First-principles data

tetragonal La2SrH8 [No. 139] | HSE06 | computed energy gap 1.01 eV
rhombohedral ReMnF6 [No. 148] | r2SCAN+U | enthalpy of formation -2.59 eV/atom
NbOs2Ir [R-3m], no spin | r2SCAN | calculated density 18.58 g/cm^3 | cohesive energy E_c 7.75 eV/atom | DOS at E_F 0.73 per eV per atom
CeCo2As2 [I4/mmm] | r2SCAN (remark: the magnetic order is undecided) | net magnetic moment μ 0.29 μB per atom [lab value: saturation moment per atom 0.2 μB (single crystal, 2 K, magnetization against field)]
titanium(IV) oxide(B) | HSE06 | computed minimum direct band gap 4.65 eV | calculated density 3.75 g/cm^3 [lab value: density 3.73 g/cm³ (TiO2(B), monoclinic); TiO2 (anatase, I41/amd): smallest direct gap 3.98 eV (experiment quoted from earlier work)]
orthorhombic ThRbF5 [No. 63] | r2SCAN | calculated density 5.84 g/cm^3 | cohesive energy E_c 5.61 eV/atom
hexagonal Y3LaCaSi3O13 [No. 173] | r2SCAN | computed minimum direct band gap 5.19 eV
antiperovskite SnFe3C | r2SCAN | calculated density 8.17 g/cm^3 | decomposition energy ΔE_d (compound minus competing phases) 171 meV/atom | cohesive energy E_c 4.80 eV/atom | DOS at E_F 0.42 per eV per atom
orthorhombic PbCs4SBr4 [No. 25] | r2SCAN+rVV10 | volume per atom 36.4 Å³ per atom
tetragonal Li4TeO5 [No. 87] | r2SCAN+rVV10 | net magnetic moment μ 0.00 μB per atom
hexagonal LuTlF6 [No. 174] | r2SCAN | net magnetic moment μ 0.00 μB per atom
tetragonal TlNaSe2 [No. 122], non-spin-polarized | PBE | enthalpy of formation -0.56 eV/atom